Compound, Symmetry, System, Method, Remark, Result, experiment
tetragonal ordered Hf₀.₂₅Ti₀.₂₅Zr₀.₅O₂, I4̄2m, "(001)-plane biaxial strain: +2.25%, cell clamped out of plane", PBEsol, -, lowest optical phonon at the zone centre (negative if imaginary) 81.52 cm⁻¹; mean electronic relative permittivity 5.683; long-wavelength refractive index (mean over directions) 2.384; birefringence (extraordinary less ordinary index) -0.188, -
Be2Cr, P63/mmc, -, r²SCAN, doubtful, density of states within about 0.4 eV of the Fermi level 0.323 states/eV per atom, -
tetragonal HfZr₂SiO₈, P4̄m2, -, mBJ, -, mean electron mass 0.51 m_e, -
tetragonal zirconium oxide, P4₂/nmc, under biaxial strain of +1% in the (110) plane, PET-OMAD-S (machine-learned potential), -, volume 11.3 Å³/atom, unstrained ZrO2 (P42/nmc): volume 11.16 Å³/atom (diffraction)
orthorhombic Ta₂Nb₂MoC₅, Imm2, -, PET-OMat-S (machine-learned potential), -, energy of formation -0.44 eV/atom, -
calcite-type ScBO3, R-3c, +3.6% shear strain between [0001] and [1-100], vdW-DF-cx, -, mean electron mass 1.35 m_e, -
orthorhombic CoPtB, Ima2, -, r²SCAN, doubtful: it includes the strain energy of another functional's geometry, energy of formation -0.03 eV/atom, -
orthorhombic ordered In₀.₇₅Ga₀.₂₅Te₀.₅Se₀.₅, F222, under biaxial strain of +0.5% in the (100) plane, PBE, -, "energy relative to the unstrained cell 0.038 meV/atom; mean in-plane stress, positive in tension 0.202 GPa", -
monoclinic SrFeVF₁₀, Pc, -, PBE+U, -, volume 17.0 Å³/atom, -
ordered W₀.₅Mo₀.₅Se₂, -, "sheet, +1.5% in-plane uniaxial strain perpendicular to the shortest lattice vector", GFN1-xTB (tight binding), -, "energy relative to the unstrained cell 1.920 meV/atom; uniaxial stress, positive in tension 1.264 N/m", -
trigonal trimagnesium diantimonide, P3̄m1, "(101̄0)-plane biaxial strain: -3%, cell clamped out of plane", PW91, without LO-TO splitting, top optical phonon 260 cm-1, -
hexagonal YTlS₂, P6₃/mmc, -, r²SCAN, -, density 5.668 g/cm³; mean distance to the nearest neighbour 2.876 Å; lattice constant a 4.010 Å; lattice constant c 15.04 Å; mean distance from the Y site to its 6 nearest neighbours 2.754 Å, -
Mn7ZnO12, R-3, -, PBE+U, -, net moment 1.35 μB/atom, -
FePt2Ni, P4/mmm, +2.25% shear strain between [100] and [001], PBE, -, density of states within about 0.2 eV of the Fermi level 0.810 states/eV per atom; mean Fermi velocity 3.586 10⁵ m/s; spin polarisation near the Fermi level -54.37 %; largest spin moment on one atom 3.143 μB; energy relative to the unstrained cell 2.315 meV/atom; shear stress 2.466 GPa, -
hexagonal NbReS₂Te₂, P6̄m2, -, PBEsol, doubtful: it includes the strain energy of another functional's geometry, energy of formation -0.30 eV/atom, -
hexagonal ordered AlSe₀.₅S₀.₅, P6̄m2, -, LDA, -, computed band gap 1.09 eV, -
tetragonal CsBa₂Br₅, I4/mcm, -, r²SCAN, -, mean electron mass 0.81 m_e, -
Ti3GeO8, P3m1, -, PBEsol, -, lattice constant a 5.847 Å; lattice constant c 9.562 Å; density 2.019 g/cm³; mean distance to the nearest neighbour 1.783 Å; shortest distance from O to its first shell of neighbours 1.755 Å; longest distance from O to its first shell of neighbours 1.811 Å, -
CdMn2SiO5, P4/nmm, -, PBE+U, -, largest spin moment on one atom 4.640 μB, -
tetragonal chromium monoxide, P4₂/mmc, under biaxial strain of +0.8% in the (001) plane, PBEsol, -, "largest spin moment on one atom 3.040 μB; energy relative to the unstrained cell 0.297 meV/atom; mean in-plane stress, positive in tension 0.800 GPa", -
wurtzite zinc(II) oxide, -, +3% axial strain in the [0001] direction, LDA, -, "energy relative to the unstrained cell 4.819 meV/atom; uniaxial stress, positive in tension 4.803 GPa", -
trigonal ordered Mg₀.₅Zn₀.₅O, P3m1, +0.8% axial strain in the [0001] direction, PBE+D3, -, mean electron mass 0.26 m_e, -
alpha-PbO2-type SnO2, Pbcn, -0.75% uniaxial strain along [100], r²SCAN, -, volume 11.8 Å³/atom, unstrained SnO2 (P42/mnm): volume 11.91 Å³/atom (diffraction)
monoclinic carborundum, C2/c, -, r²SCAN, -, computed band gap 0.00 eV, SiC (phase not stated): band gap 3.0 eV (indirect)